Calculated properties

Task: estimate the HSE06 result for C14H11F6N2OP (P-1).
Answer: computed least direct gap 2.91 eV and computed band gap with spin-orbit coupling 2.85 eV

Q: What does HSE06 give for RbCr2RhO8 (C2/m)?
A: The computed least direct gap is 2.35 eV and the computed band gap with spin-orbit coupling is 2.13 eV.

Task: estimate the HSE06 result for Cs3AsTe3 (C2/m).
Answer: computed least direct gap 1.94 eV, computed band gap with spin-orbit coupling 1.80 eV and computed least direct gap with spin-orbit coupling 1.84 eV

Q: What does r2SCAN+U give for CaV(CO3)2 (R-3)?
A: The computed least direct gap is 2.76 eV.

Q: What does HSE06 give for CsMgAsS3 (P2_1/m)?
A: The computed least direct gap is 2.46 eV and the computed band gap with spin-orbit coupling is 1.98 eV.

Q: What does r2SCAN+rVV10 give for KInBr4 (Pnna)?
A: The computed least direct gap is 3.38 eV.

Task: estimate the HSE06 result for Fr2NaLaCl6 (Fm-3m).
Answer: computed least direct gap 6.49 eV, computed band gap with spin-orbit coupling 6.46 eV and computed least direct gap with spin-orbit coupling 6.46 eV

Task: estimate the HSE06 result for K4I2O9 (P63/mmc).
Answer: computed least direct gap 4.02 eV, computed band gap with spin-orbit coupling 4.03 eV and computed least direct gap with spin-orbit coupling 4.03 eV

Q: What does r2SCAN+rVV10 give for NaPaBrCl4 (C2/m)?
A: The computed least direct gap is 1.06 eV and the computed band gap with spin-orbit coupling is 0.89 eV.

Q: What does HSE06 give for CsK5O2I2 (Cmmm)?
A: The computed least direct gap is 2.05 eV, the computed band gap with spin-orbit coupling is 2.05 eV and the computed least direct gap with spin-orbit coupling is 2.05 eV.

Task: estimate the HSE06 result for Tm(OH)2Br (P21/m) (remark: 4f levels left out).
Answer: computed least direct gap 5.28 eV

Task: estimate the HSE06 result for Ag3TeS3Br (R3m).
Answer: computed least direct gap 2.24 eV, computed band gap with spin-orbit coupling 2.10 eV and computed least direct gap with spin-orbit coupling 2.15 eV

Q: What does GW (G0W0 from r2SCAN) give for KNd2NbO6 (C2/m) (remark: 4f levels left out)?
A: The computed least direct gap is 5.83 eV, the quasiparticle weight at valence top is 0.76 and the quasiparticle weight at conduction bottom is 0.83.

Task: estimate the HSE06 result for LiTlSe2 (I-42d).
Answer: computed least direct gap 1.67 eV, computed band gap with spin-orbit coupling 1.54 eV and computed least direct gap with spin-orbit coupling 1.54 eV

Q: What does HSE06 give for CsRbCdCl4 (I4mm)?
A: The computed least direct gap is 5.05 eV and the computed band gap with spin-orbit coupling is 4.56 eV.

Q: What does HSE06 give for Sr2CoPdO6 (P-1)?
A: The computed least direct gap is 1.33 eV.

Task: estimate the HSE06 result for chalcopyrite Ga0.5Al0.5As (I-42d).
Answer: computed least direct gap 2.08 eV and computed band gap with spin-orbit coupling 1.99 eV

Task: estimate the HSE06 result for pyrochlore La2Ir2O7.
Answer: computed least direct gap 0.72 eV

Task: estimate the r2SCAN+rVV10 result for NH4Br (P-43m).
Answer: computed least direct gap 4.87 eV

Task: estimate the HSE06 result for BaZrH2Cl8 (P-1).
Answer: computed least direct gap 4.66 eV and computed band gap with spin-orbit coupling 4.60 eV

Q: What does HSE06 give for BaZn2As2 (P-3m1)?
A: The computed least direct gap is 1.04 eV and the computed band gap with spin-orbit coupling is 0.86 eV.
As measured, BaZn2As2 (tetragonal ThCr2Si2-type (beta), I4/mmm) has a band gap of 0.23 eV (ceramic, four-probe dc conductivity).

Task: estimate the r2SCAN result for FrNH2 (P21/m).
Answer: computed least direct gap 1.94 eV, computed band gap with spin-orbit coupling 1.93 eV and computed least direct gap with spin-orbit coupling 1.93 eV

Q: What does HSE06 give for RhIrBr6 (C2)?
A: The computed least direct gap is 2.45 eV, the computed band gap with spin-orbit coupling is 2.24 eV and the computed least direct gap with spin-orbit coupling is 2.34 eV.

Task: estimate the HSE06 result for C18H17N3OS (P-1).
Answer: computed least direct gap 3.70 eV and computed band gap with spin-orbit coupling 3.62 eV